Calculated properties

Ta2O5 (Cmmm), Au substituting for Ta, 1 in 8 / GGA-PBEsol / energy of substitution: 12.2 eV
monoclinic Sc4SiTe3 (P2/c), neutral scandium on the tellurium site (Sc_Te) (site 2 of 3), 32-site supercell, all Δμ = 0 relative to the elemental phases / r2SCAN+SOC (remark: doubtful: it includes the strain energy of another functional's geometry) / defect formation enthalpy ΔH_f: 5.1 eV
rhombohedral intermetallic Ta4Mo3 (R-3m) / GGA-PBEsol / cell volume per atom: 17 Å3/atom
cubic intermetallic HfNbMn2 (Fm-3m), (110)-oriented surface, 4.3 Å slab / mBEEF (remark: doubtful) / workfunction: 4.1 eV
orthorhombic In2AlRhY3Ge2 (Ama2) / GGA-PBEsol / enthalpy of formation: -0.8 eV/atom
orthorhombic zirconium tin selenide (ZrSnSe4) (Pmn2_1), 2D form, 2L / rVV10 / workfunction: 6.0 eV
hexagonal tantalum (P6_3/mmc), (0001)-oriented surface, 9.3 Å slab / HSE / calculated bandgap: 0.0 eV [experimental value: bulk Ta (Im-3m): band gap 0 eV (a metal, no gap)]
orthorhombic ordered InSe0.5S0.5 (Imm2), 2D form, 2L / PET-OMAD-S+D3(BJ) (machine-learned potential) / cleavage energy E_cl: 0.5 J m-2
rhombohedral intermetallic Ba3SrPt3 (R-3), (0001)-oriented surface, 12.0 Å slab / DFT-LDA / DOS within ~0.2 eV of E_F: 0.490 states/eV per atom
cubic intermetallic BaZn (Pm-3m), (110)-oriented surface, 22.6 Å slab / GGA-PBEsol / surface energy σ: 0.5 J m-2
gamma-InSe (R3m), Be substituting for Se (site 1 of 2), 1 in 14 / DD-r2SCANH (remark: doubtful: the k-mesh, or the interpolation on it, may be too coarse) / calculated max. energy gap near E_F: 1.080 eV / calculated highest occupied to lowest unoccupied eigenvalue gap: 1.080 eV [experimental value: undoped InSe (R3m): band gap 1.26 eV (300 K, Photoluminescence)]
tetragonal intermetallic La2PtAu3Al4 (P-4m2), neutral gold on the lanthanum site (Au_La), 30-site supercell, all Δμ = 0 relative to the elemental phases / TM (remark: doubtful: it includes the strain energy of another functional's geometry) / defect formation enthalpy ΔH_f: 3.7 eV
hexagonal calcium platinum arsenide (CaPtAs) (P-6m2), (11-20)-oriented surface, 8.4 Å slab / DFT-LDA / workfunction: 4.1 eV
tetragonal strontium manganese germanide (SrMn2Ge2) (I4/mmm), indium substituting for germanium (In_Ge), on 1 of 10 sublattice sites / PBEsol+DMFT / maximum long-time d-shell magnetic moment in the paramagnetic phase: 3.486 Bohr magnetons / instantaneous d-shell moment (maximum over sites): 3.640 Bohr magnetons
orthorhombic sodium platinum sulfide (Na2PtS2) (Immm), (010)-oriented surface, 16.5 Å slab / r2SCAN+D3(BJ)-ATM / surface energy σ: 0.7 J m-2
tetragonal iron rhodium selenide (FeRhSe2) (P-4m2), 2D form, 3L / rev-vdW-DF2 / DOS within ~0.2 eV of E_F: 0.444 states/eV per atom